Simulation summary

| compound | space group | functional | mean atomic volume [Å³/atom] | observed |
|---|---|---|---|---|
| V2CrB6 | P6/mmm | revTPSS | 7.6 | - |
| Na3CuAg2As2 | C2/m | r2SCAN | 21.7 | - |
| Be₃AlN₃ | P6₃/mmc | r2SCAN | 7.2 | - |
| Mn11Sb2O14 | R-3m | r²SCAN+U | 13.3 | - |
| Th₂Ni₂Bi | P4/mbm | r2SCAN | 22.2 | - |
| TlPO4 | Pnma | r²SCAN+rVV10 | 13.2 | TlPO4 (Cmcm): volume = 12.73 Å³/atom (diffraction) |
| Ti3Au2N2 | P-3m1 | r2SCAN | 12.9 | - |
| OsP4 | P-1 | r²SCAN+rVV10 | 16.2 | - |
| LuMgAl₃Te₃S₄ | P3̄m1 | HSE06+D3 | 25.1 | - |
| Gd₂O₂(SeO₄) | C2/c | r2SCAN | 12.8 | - |
| Ba₂TaAs₃ | Pnma | r²SCAN+rVV10 | 31.4 | - |
| CuSc16Ti14N28 | P2/m | r2SCAN | 10.8 | - |